Q: What does BLYP give for Co3CuNi2 (space group No. 156)?
A: The net spin moment is 1.00 μ_B/atom.

Q: What does r2SCAN+SOC give for LiNbIrAl (space group P-42m) (+1.6% biaxial strain in the (100) plane)?
A: The DOS near E_F (about ±0.4 eV) is 0.204 states/eV per atom.

Q: What does PET-MAD-S 1.6 (machine-learned potential) give for scheelite-type O4RbRe?
A: The mean atomic volume is 18.5 Å³ per atom.

Q: What does r2SCAN+D3(BJ) give for SSeSi (space group No. 115)?
A: The mean atomic volume is 22.5 Å³ per atom.

Q: What does PET-OMAD-S+D3(BJ) (machine-learned potential) give for CS14 (space group No. 166) (+1.5% (0001) biaxial strain)?
A: The mean atomic volume is 23.0 Å³ per atom.
When unstrained CS14 (R-3m) is measured, the volume is 25.30 Å³/atom (diffraction).

Task: estimate the BLYP result for Ti2Mn2Ir2GaSi (space group C222) (spins 120° spiral).
Answer: DOS near E_F (about ±0.4 eV) 0.836 states/eV per atom and maximum local spin moment 0.004 μB

Q: What does PET-OMat-S (machine-learned potential) give for AlCo4GeMn2 (space group No. 166)?
A: The enthalpy of formation is -0.33 eV per atom.

Task: estimate the PET-MAD-S 1.6 (machine-learned potential) result for CuPd6 (space group No. 148).
Answer: modulus of rigidity (Hill average) 43.46 GPa, E_VRH 120.1 GPa, c11 245.4 GPa, c12 140.2 GPa, c13 124.0 GPa and c33 259.1 GPa

Q: What does SevenNet-l3i5 (machine-learned potential) give for TaNb6 (space group I4/mmm)?
A: The lowest ω_opt(Γ) (< 0 if imaginary) is 39.55 cm⁻¹.

Q: What does HSE12 give for Br6NO2P (space group No. 12)?
A: The theoretical minimum direct band gap is 1.535 eV and the hole eff. mass (directional harmonic avg.) is 1.312 m_0.

Task: estimate the HSE06 result for CoFeGa2Ir2Zr2 (space group No. 115).
Answer: transverse acoustic velocity v_T in polycrystalline form 2.904 km/s and Debye characteristic temperature from elastic data 391.2 K

Task: estimate the OFR2 result for Cu2NbTi3 (space group No. 123).
Answer: enthalpy of formation 0.00 eV per atom

Task: estimate the PBEsol+DMFT result for Cs2I6LiV (space group No. 164) (uniaxial strain ∥ [0001]: +1%).
Answer: largest long-lived d-shell local moment in the paramagnetic state 2.173 μB and largest instantaneous d-shell moment m_inst 2.429 μB

Q: What does PBEsol give for NaBaOH (space group P4/nmm)?
A: The effective mass of electrons is 0.52 m_0.

Q: What does r2SCAN+D4 give for BaSb (space group No. 194)?
A: The theoretical E_gap is 0.00 eV.

Q: What does PBEsol give for corundum-type O3V2 (space group No. 167) (+1% biaxial strain parallel to (11-20), zero out-of-plane strain)?
A: The net spin moment is 0.44 μ_B/atom.